| formula | symmetry | system | measured | functional | remark | result |
|---|---|---|---|---|---|---|
| anti-CdI2-type silver(I) oxide | - | ε_biax = +4.5% in the (0001) plane | unstrained Ag2O (Pn-3m): band gap = 1.46 eV | DFT-LDA | - | calculated electronic band gap 0.00 eV |
| monoclinic Cu6S2HCl | No. 5 | - | - | PET-OMat-S (machine-learned potential) | - | bulk elastic modulus 82 GPa |
| Janus SnSSe | P3m1 | P3m1 order with 50% unlike pairs | SnSSe (alloy, P-3m1): band gap = 1.59 eV (nanostructure, diffuse reflectance) | HSEsol | - | calculated electronic band gap 1.59 eV |
| MnTi2S2Se2 | C2/m | - | - | revPBE | - | electronic DOS g(E_F) 0.434 states/eV per atom; spin polarization near the Fermi level -45.88 %; largest atomic spin magnetic moment 3.497 μB |
| tetragonal strontium scandium titanium oxide (SrSc2TiO6) | No. 123 | - | - | DFT (PBEsol) | doubtful: the gap is so narrow that the bands may be inverted | hole effective mass m_h* harmonically averaged over directions 0.716 m_e |
| cubic strontium fluoride | No. 225 | ε_biax = +2.4% in the (110) plane | unstrained SrF2 (Fm-3m): density = 4.2 g/cm³ | DFT (PBEsol) | - | theoretical density 4.232 g/cm³; average nearest-neighbour interatomic distance 2.497 Å; distance from fluorine to the closest atom in its first coordination shell 2.497 Å; longest F–X distance (X = first-shell neighbor) 2.545 Å; lattice strain Δd/d_0 of the (110) planes -2.002 % |
| monoclinic intermetallic MoPt5 | No. 8 | ε_biax = +3% in the (001) plane | - | DFT-LDA | - | mean atomic volume 15.1 Å^3/atom |
| rhombohedral ordered Mg0.5Zn0.5O | No. 160 | - | - | DFT-LDA | doubtful: it includes the strain energy of another functional's geometry | formation energy -2.27 eV per atom |